[LDA] W4SSe7 (P3m1), neutral W vacancy (site 2 of 4), periodic cell with 36 atoms: computed HOMO-LUMO gap = 0.000 eV
[optB88-vdW] 2H-molybdenum disulphide, I on the S site, I doping level: 25%: computed HOMO-LUMO gap = 0.000 eV
[PBE+D3] Bi2SbTe3 (P3m1): computed HOMO-LUMO gap = 0.165 eV
[LDA] Sn2SiGeO8 (Immm), neutral O vacancy (next to 1 Ge and 2 Sn), periodic cell with 24 atoms: computed HOMO-LUMO gap = 0.307 eV
[PBEsol] ScCuSTe (Pmm2), Ti on the Sc site, site fraction 1/8 (remark: doubtful: the moment doesn't fit the electron count, so bands are partly filled on this k-mesh): computed HOMO-LUMO gap = 0.000 eV
[HSE06] Ba2MnMoO6 (barium manganese molybdenum oxide) (Fm-3m): computed HOMO-LUMO gap = 0.137 eV, maximum spin magnetic moment on a single atom = 4.449 Bohr magnetons [measured: ordered moment = 4.04 μB (cubic rock-salt-ordered double perovskite, powder, for Mn, neutron diffraction)]
[PBE] Ta2NbN3 (R32), neutral Ta vacancy, 24-atom cell (remark: doubtful: the moment doesn't fit the electron count, so bands are partly filled on this k-mesh): computed HOMO-LUMO gap = 0.000 eV
[PBEsol+D3(BJ)] In3GaSe2S2 (P3m1), Pb on the Ga site, doped at 1 in 4, biaxially strained by -3% in the (0001) plane: computed HOMO-LUMO gap = 0.000 eV
[PBEsol] PbTe (I4/mmm), neutral Te vacancy, under +1% of biaxial strain in the (001) plane, 32-atom cell: computed HOMO-LUMO gap = 0.121 eV
[r2SCAN+rVV10] W4S5Te3 (P3m1), Sb substituting for Te (site 2 of 3), 11.1% Sb: computed HOMO-LUMO gap = 0.000 eV
[PBE] β-silicon nitride, neutral N vacancy (site 1 of 2), periodic cell with 28 atoms: computed HOMO-LUMO gap = 0.000 eV
[PBE+D3(BJ)] Ga4Se3S (P3m1), neutral interstitial H atom, 32-atom simulation cell, +2% equibiaxial strain parallel to (0001): computed HOMO-LUMO gap = 0.000 eV
[r2SCAN+rVV10] HfSn2S5Se (P3m1), neutral Sn interstitial, 36-atom cell: computed HOMO-LUMO gap = 0.000 eV
[TPSS] wurtzite indium nitride, Ge on the N site, site fraction 1/18: computed HOMO-LUMO gap = 0.000 eV
[r2SCANh] Al2PAs (R3m), neutral antisite Al on the As sublattice, 28-atom supercell under +1.2% (0001) biaxial strain ({111} of the parent cubic lattice): computed HOMO-LUMO gap = 0.793 eV, cell spin magnetic moment = 2 Bohr magnetons, maximum spin magnetic moment on a single atom = 0.167 Bohr magnetons
[HSE06] Mo4S3Se2Te3 (Cm), neutral Mo vacancy (next to 2 S, 2 Se and 2 Te), periodic cell with 24 atoms: computed HOMO-LUMO gap = 0.180 eV
[PBEsol+D3(BJ)] InAlSbAs (P3m1), neutral In vacancy (next to 4 Sb), 36-atom cell: computed HOMO-LUMO gap = 0.000 eV
[r2SCAN] In2GaAsSb2 (Imm2), Cd substituting for In, 25% Cd: computed HOMO-LUMO gap = 0.000 eV
[PBEsol] HfSeTe, I substituting for Te in a sheet, 14.3% I: computed HOMO-LUMO gap = 0.000 eV
[LDA+U] CaCuF4 (calcium copper fluoride) (I4/mcm): computed HOMO-LUMO gap = 2.565 eV
[LDA] In3GaN4 (indium gallium nitride) (P3m1), O on the N site (site 4 of 4), site fraction 1/16: computed HOMO-LUMO gap = 0.000 eV
[PBEsol0] Cd2HgS3 (cadmium mercury sulfide) (Cm), Sb on the S site (next to 2 Cd and 2 Hg), site fraction 1/15: computed HOMO-LUMO gap = 1.102 eV, maximum spin magnetic moment on a single atom = 0.242 Bohr magnetons
[PBE+D4] lithium fluoride (I4/mmm), neutral interstitial H atom, 32-atom simulation cell, +0.5% equibiaxial strain parallel to (001): computed HOMO-LUMO gap = 0.000 eV
[PBE] Ga2Al4PAs5 (P3m1), neutral Al vacancy (site 4 of 4), 36-atom cell: computed HOMO-LUMO gap = 0.000 eV